First-principles data

We ran r²SCAN+D3(BJ)-ATM+SOC on Ga2Au2Ba [I4/mmm, no. 139] and found that its mean density of states in a window of roughly ±0.2 eV centred on EF is 0.530 states/eV per atom.
When a beta-triberyllium dinitride(10-10) slab (9.8 Å thick) is calculated with SCAN+rVV10 (remark: doubtful: it includes the strain energy of another functional's geometry), the surface formation energy is 2.03 J/m².
We ran r²SCAN on a SnCu2P2(11-20) slab [P-3m1, no. 164] (7.6 Å thick) and found that its mean density of states in a window of roughly ±0.2 eV centred on EF is 0.460 states/eV per atom.
We ran r²SCAN+SOC on NbZr3C2N2 [R-3m, no. 166] (remark: doubtful: it includes the strain energy of another functional's geometry) and found that its ΔHf is -1.45 eV per atom.
When a neutral Cu vacancy (site 3 of 3) in Sr2LaCu9 [C2/m] (36-atom cell, from the pure elements) is calculated with PBEsol, the formation energy E_f is 0.96 eV.
When Ni3Pt4Fe [I4/mmm, no. 139] is calculated with r²SCAN, the mean density of states in a window of roughly ±0.2 eV centred on EF is 0.817 states/eV per atom, the spin polarisation near the Fermi level is -61.28 % and the maximum site-projected spin moment is 3.450 μB.
We ran HSE06 on Ti4Ir2Ru [P-1] (remark: doubtful: the average over energy may be far from the value at the Fermi level itself, and can even change the other way) and found that its mean density of states in a window of roughly ±0.4 eV centred on EF is 0.348 states/eV per atom.
We ran optB86b-vdW+U on CrFrSe2 [R-3m, no. 166] and found that its hole eff. mass (directional harmonic avg.) is 0.447 mₑ and its maximum site-projected spin moment is 3.462 μB.
When Ta at the Zr position in a sheet of TiZrSe2Te2 (1 out of 12) is calculated with PBEsol, the electron work function is 4.82 eV.
We ran rev-vdW-DF2 on rhombohedral chromic chloride [R-3, no. 148] and found that its maximum site-projected spin moment is 2.842 μB, its MCA energy (positive for easy-axis anisotropy) is 0.008 meV atom⁻¹, its MAE per unit volume (positive for easy-axis anisotropy) is 0.055 MJ/m³ and its μ_orb of the most magnetic element is -0.021 μB. Measurements on it find an ordered moment of 2.86 μB (for Cr, at 5.5 K, by neutron diffraction, on a single crystal).
When a CrTi5N6(010) slab [C2/m, no. 12] (4.4 Å thick) is calculated with HSE06 (remark: not the ground state), the magnetic moment is 0.03 Bohr magnetons per atom.
We ran PBEsol on a slab model of the (001) surface of Cu5Pt6Sb (ca. 12 Å thick, in the ordered crystal's own setting, outermost Cu sites occupied by Au) and found that its electron work function is 5.53 eV.
When a Nb2MgS4(001) slab [Pnnm, no. 58] (6.7 Å thick) is calculated with HSE06, the IP is 4.43 eV.
We ran HSE06 on a slab model of the (001) surface of Ni3Nb (~14 Å thick) and found that its calculated E_gap is 0.00 eV.
We ran HSE06 on a ZnAuLaAs2(11-20) slab [P3m1, no. 156] (6.5 Å thick) and found that its conduction band minimum below the vacuum level is 3.41 eV.
We ran HSE06 on I at the Cl position (site 1 of 2) in SnCdNa2Cl6 [R3, no. 146] (1 out of 24) and found that its unit-cell edge length a is 7.045 Å, its c lattice constant is 18.96 Å, its average distance from the dopant site to its 4 nearest neighbors is 3.060 Å and its relative change in volume per atom is 1.752 %.
When Ga6La3SiGe5 [R3, no. 146] is calculated with BEEF-vdW (remark: doubtful: it includes the strain energy of another functional's geometry), the ΔHf is -0.40 eV per atom.
We ran MVS on Cd at the Ta position in fergusonite lutetium orthotantalate [C2/c, no. 15] (x_Cd = 12.5%) and found that its total spin magnetic moment of the cell is 2.992 μB and its maximum site-projected spin moment is 0.664 μB.
We ran HSE06 on a neutral S vacancy (site 4 of 4) in Zn7S4Se3 [Cm, no. 8] (28 atoms per supercell, pure elements as reference) and found that its formation energy E_f is 3.96 eV.
We ran DD-r²SCANH on K4Ag2SbBi [Amm2] and found that its calculated E_gap is 1.90 eV.
When RuNi3Si8 [Fmmm] is calculated with rMS-RPBEl, the mean density of states in a window of roughly ±0.4 eV centred on EF is 0.215 states/eV per atom.
We ran PBEsol+DMFT on a GaMnNi2(100) slab [I4/mmm, no. 139] (7.5 Å thick) and found that its maximum PM-phase persistent d-shell moment is 3.898 μB and its largest instantaneous d-shell magnetic moment is 3.985 μB.
We ran LDA on As at the S position in Mg2OS [Pmmn, no. 59] (1 out of 8) and found that its total spin magnetic moment of the cell is 1 μB and its maximum site-projected spin moment is 0.630 μB.
We ran MS1 on a neutral Nb vacancy in NbAl2KO6 [C2/c, no. 15] (40 atoms/cell) and found that its calculated largest spacing between adjacent energy levels near the Fermi level is 2.200 eV and its calculated HOMO-LUMO gap is 0.070 eV.
We ran r²SCAN on a neutral Y vacancy (3-fold site) in Y3Se2 [R-3m] (35-atom cell) and found that its mean density of states in a window of roughly ±0.4 eV centred on EF is 0.693 states/eV per atom.
We ran r²SCAN+D3(BJ)-ATM on the (110) surface of Ca2Pd2In3 [C2/m] (8.0 Å film) and found that its electron work function is 3.15 eV.
When a neutral Ba vacancy in BaMgGe [P213] (24-atom cell) is calculated with r²SCAN+D3(BJ)-ATM, the calculated largest spacing between adjacent energy levels near the Fermi level is 0.793 eV and the calculated HOMO-LUMO gap is 0.000 eV.
When a neutral Sc self-interstitial in ScAcTeO6 [P312, no. 149] (27 atoms/cell) is calculated with HSE06, the calculated largest spacing between adjacent energy levels near the Fermi level is 1.598 eV, the calculated HOMO-LUMO gap is 1.263 eV, the total spin magnetic moment of the cell is 0.995 μB and the maximum site-projected spin moment is 0.236 μB.
When a neutral Ni-on-Co antisite (site 2 of 2) in WCo2Ni [I-4m2] (36-atom cell) is calculated with PBEsol+DMFT, the maximum PM-phase persistent d-shell moment is 0.414 μB and the largest instantaneous d-shell magnetic moment is 1.493 μB.
When ZnNi2Mn [I4/mmm, no. 139] is calculated with PBEsol, the magnetic moment is 1.00 Bohr magnetons per atom.
When a neutral Ca self-interstitial in Al9CaSr4 [R-3m, no. 166] (28 atoms per supercell, pure elements as reference) is calculated with r²SCAN, the formation energy E_f is 0.56 eV.
We ran r²SCAN on an ordered Ga0.8Al0.2As(100) slab [Imm2, no. 44] (8.1 Å thick) and found that its conduction band minimum below the vacuum level is 3.94 eV.